Calculations on Au₂In₂Mg₂ScZr (space group P4̄m2) with HSE yield a calculated band gap of 0.00 eV. Calculations on TaNi2Si2 (space group I4/mmm) (on the lattice of HfNi2Si2) with HSEsol yield a calculated band gap of 0.00 eV. Calculations on Al₅P₄Sb (space group R3m) with WC yield a calculated band gap of 0.00 eV. Calculations on Zr2SSe2Te (space group Pm) (+1.6% uniaxial strain along [001]) with HSE12 yield a calculated band gap of 0.55 eV. Calculations on STe₄Zn₅ (space group R3m) with r²SCAN yield a calculated band gap of 0.97 eV. With GFN1-xTB (tight binding), we obtain for CN₄Si₂ (space group Aea2) (biaxially strained by +1% in the (001) plane, cell otherwise fixed) a calculated band gap of 3.76 eV. Calculations on BiAlF6 (space group R-3) (at 8 GPa) with DD-r2SCANH+SOC yield a calculated band gap of 8.28 eV. Calculations on PdRuTi₄ (space group P4/mmm) with HSE yield a calculated band gap of 0.00 eV. Calculations on AlAsGa₂Sb₂ (space group I4̄m2) (-3% [110] uniaxial strain) with HSE yield a calculated band gap of 0.00 eV. With mBEEF, we obtain for wurtzite BeS (under an applied pressure of 16 GPa) a calculated band gap of 3.87 eV. Measurements on BeS (F-43m) at ambient pressure find a band gap of 5.5 eV. Calculations on BGaP₂ (space group R3m) (-1.5% [11̄00] uniaxial strain) with rev-vdW-DF2 yield a calculated band gap of 0.23 eV. With r²SCAN, we obtain for O₄Sn₃ (space group P2₁/c) a calculated band gap of 2.12 eV. Experimentally, O4Sn3 (P21/c) has a band gap of 2.61 eV (nanostructure, diffuse reflectance). Calculations on HgS (space group C2) with GW (G0W0 from r2SCAN) yield a calculated band gap of 2.47 eV. Experimentally, HgS (α (cinnabar), P3121) has a band gap of 2.03 eV (298 K, direct). With GW (G0W0 from PBEsol), we obtain for Cu₄S₆SiSn (space group Cm) (-1.2% biaxial strain parallel to (001)) a calculated band gap of 0.94 eV. Experiment gives unstrained Cu2Sn0.5Si0.5S3 (alloy, Cc) a band gap of 1.4 eV. Calculations on Ag₂O₄PTl (space group I4̄2m) with HSE yield a calculated band gap of 3.24 eV. Calculations on CaAg2Cu4 (space group I4/mmm) with r2SCAN-L yield a calculated band gap of 0.00 eV. With HSE, we obtain for Zr2VAl3 (space group R-3m) a calculated band gap of 0.00 eV. Calculations on C₆Nb₃Ta₂V (space group P3m1) with optB88-vdW yield a calculated band gap of 0.00 eV. Calculations on Ba₂Rh (space group Fm3̄m) with GGA-PBEsol yield a calculated band gap of 0.00 eV. Calculations on Cs₄STe (space group R3̄m) with DFT-LDA yield a calculated band gap of 1.53 eV. Calculations on AgI (space group P-3m1) with HSE06+D3 yield a calculated band gap of 2.65 eV. Measurements on AgI (wurtzite, P63mc) find a band gap of 2.8 eV (300 K). With r2SCAN+rVV10, we obtain for Al₃Ir₂Rh (space group Cmmm) a calculated band gap of 0.00 eV. Calculations on CsYSnCl6 (space group P312) (-2.25% biaxial strain in the (0001) plane, other dimensions held) with DD-RSH-CAM yield a calculated band gap of 6.41 eV. With HSE, we obtain for CdF₆Rh (space group R3̄) (lattice fixed to that of HgRhF₆) a calculated band gap of 2.21 eV.